Formula & Symmetry & Case & Theory & Remark & Result & expt. \\
\hline
epsilon-ZrH$_{2}$ & - & oxygen on the hydrogen site (O$_{\mathrm{H}}$), substituted fraction x = 1/32 & r²SCAN & - & energy of substitution -3.89 eV & - \\
Bi2Sb2SeSTe4 & - & neutral tellurium vacancy (VTe) (site 2 of 4) in a sheet, 20 atoms per supercell & GGA-PBE & doubtful & total spin magnetic moment of the cell 0.214 Bohr magnetons; maximum local spin moment 0.035 Bohr magnetons & - \\
SnSi$_{4}$C$_{5}$ & R3m, No. 160 & indium on the silicon site (In$_{\mathrm{Si}}$) (site 3 of 4), substituted fraction x = 1/16 & PET-OMat-S (machine-learned potential) & - & energy of substitution 3.50 eV & - \\
M-type LuTaO$_{4}$ & C2/c, No. 15 & - & GGA-PBE & - & cell parameter a 6.939 Å; b-axis lattice constant 10.88 Å; lattice parameter c 5.050 Å & - \\
Ba$_{2}$YNbO$_{6}$ & - & (110) thin film, approximately 9 Å thick & HSE & - & E$_{vac}$ − E$_{CBM}$ 2.70 eV & - \\
MgZnSi$_{2}$O$_{6}$ & R3, No. 146 & bismuth on the magnesium site (Bi$_{\mathrm{Mg}}$), substituted fraction x = 1/4 & GGA-PBEsol & - & cell parameter a 4.792 Å; lattice parameter c 14.52 Å; ⟨d⟩ from the doped site to its 6 NNs 2.330 Å; relative change in mean atomic volume 7.709 % & - \\
Ca2Si & Fm-3m & (111) surface, 12.4 Å film & r2SCAN+D3(BJ) & doubtful: it includes the strain energy of another functional's geometry & surface energy 0.65 J/m^2 & - \\
CrMoB$_{4}$ & Immm, No. 71 & - & GGA-PBEsol & - & mean Cr–neighbor distance (12 nearest neighbors) 2.331 Å & - \\
LaNi$_{2}$Si$_{2}$ & I4/mmm, No. 139 & - & GGA-PBEsol & - & enthalpy of formation -0.83 eV atom⁻¹ & - \\
NbRuCuAl & Pmmm & neutral Cu vacancy, 32-atom cell, from the pure elements & r²SCAN & - & ΔE$_{f}$ 0.87 eV & - \\
TlSbTe2 & R-3m & - & GGA-PBE & - & cell parameter a 4.498 Å; lattice parameter c 23.83 Å; ρ 6.937 g/cm3; mean nearest-neighbour (NN) spacing 3.195 Å; shortest interatomic distance 3.115 Å & a = 4.425, c = 23.303 Å (diffraction), density 7.26 g/cm³ \\
GeSiO$_{4}$ (001) surface & P2$_{1}$, No. 4 & 7.0 Å thick & GGA-PBEsol & - & E$_{vac}$ − E$_{CBM}$ 5.28 eV & - \\
CdZnTe$_{2}$ (11-20) surface & P3m1, No. 156 & 6.7 Å thick & GGA-PBE & - & ionization potential 5.47 eV & - \\
rhombohedral Sb$_{2}$Te$_{3}$ & R-3m, No. 166 & - & PBE+D3(BJ) & - & cell parameter a 4.278 Å; lattice parameter c 30.08 Å & a = 4.25 Å (hexagonal cell) \\
wurtzite InN (10-10) surface & - & 9.2 Å thick & LDA & - & E$_{vac}$ − E$_{CBM}$ 5.13 eV & InN (P63mc): electron affinity 5.8 eV (approximate value) \\
TiGeSi2N4O2 & P1 & - & GGA-PBE & - & electron band mass 1.99 mₑ & - \\
hexagonal-diamond Ge (11-20) surface & P6$_{3}$/mmc, No. 194 & 4.0 Å layer with hydrogen surface passivation & r²SCAN & doubtful: it includes the strain energy of another functional's geometry & excess energy per unit surface area vs. the bulk and free H$_{2}$ molecules 0.345 J/m^2 & - \\
MoP & P63/mmc & (11-20) surface, 6.4 Å film & GGA-PBEsol & - & average DOS within approximately ±0.2 eV of the Fermi level 0.872 states/eV per atom & - \\
alpha-quartz SiO$_{2}$ (0001) surface & - & 11.0 Å thick & GGA-PBEsol & doubtful: it includes the strain energy of another functional's geometry & surface energy 2.29 J/m^2 & SiO2 (quartz, P3121): mean surface energy 0.78 J/m² (powder) \\
CoPtSi$_{2}$ & Pmc2$_{1}$, No. 26 & indium on the silicon site (In$_{\mathrm{Si}}$) (next to 4 Co, 2 Pt and 2 Si), dopant: In, 25% & GGA-PBE & - & cell parameter a 3.448 Å; b-axis lattice constant 6.139 Å; lattice parameter c 5.547 Å; ⟨d⟩ from the doped site to its 8 NNs 2.683 Å; relative change in mean atomic volume 8.994 % & - \\
Sn2GeTe6 & - & sheet & MACE-MPA-0 (machine-learned potential) & - & enthalpy of formation -0.05 eV atom⁻¹ & - \\
ordered Sb2S0.5Se0.5Te2 & Pm & nanosheet, 2 monolayers & HSE06@PBE & doubtful & ionization potential 5.56 eV & - \\
AgTlTe & Pnma & (010) surface, 9.9 Å film & HSE06@PBE & doubtful: the cells may differ in a second way, such as a distortion that only some of them made, so their differences needn't come from the stated change & E$_{vac}$ − E$_{CBM}$ 3.38 eV & - \\
hexagonal close-packed Li (0001) surface & - & 5.0 Å thick & LDA & doubtful: it includes the strain energy of another functional's geometry & surface energy 0.55 J/m^2 & - \\
spinel CdAl$_{2}$O$_{4}$ & - & zinc on the cadmium site (Zn$_{\mathrm{Cd}}$), substituted fraction x = 1/8 & GGA-PBE & - & energy of substitution -1.21 eV & - \\
RuNi (110) surface & P4/mmm, No. 123 & 5.5 Å thick & PW91 & doubtful: it includes the strain energy of another functional's geometry & surface energy 2.50 J/m^2 & - \\
LiCl & Immm, No. 71 & selenium on the chlorine site (Se$_{\mathrm{Cl}}$), +1.5% (110) epitaxial strain, dopant fraction 1/27 & PBEsol+D3(BJ) & - & energy of substitution 3.60 eV & - \\
Al$_{4}$NAs$_{2}$Sb & Pmm2, No. 25 & - & LDA & - & average DOS within approximately ±0.4 eV of the Fermi level 0.094 states/eV per atom & - \\
Cd3ZnS2Se2 & P3m1 & neutral S-on-Se antisite (next to 3 Cd and 1 Zn), 32-atom cell & HSE06@PBE & - & calculated widest band gap in the vicinity of the Fermi level 1.646 eV; calculated highest occupied to lowest unoccupied eigenvalue gap 1.646 eV & - \\
GaAl$_{4}$Sb$_{5}$ & R3m, No. 160 & neutral gallium antisite on the aluminum site (Ga$_{\mathrm{Al}}$) (site 2 of 4), 40-atom simulation cell & GGA-PBEsol & - & mean outward NN displacement Δr around the defect -0.010 Å; greatest distance moved by any host atom 0.013 Å & - \\
SnGeCr$_{2}$Te$_{6}$ & - & free-standing 2D crystal & PW91 & doubtful & ionization potential 4.72 eV & - \\
Y$_{2}$Sc$_{6}$AlInN$_{10}$ & Pm, No. 6 & - & GGA-PBEsol & - & average volume per atom 11.7 Å3/atom & - \\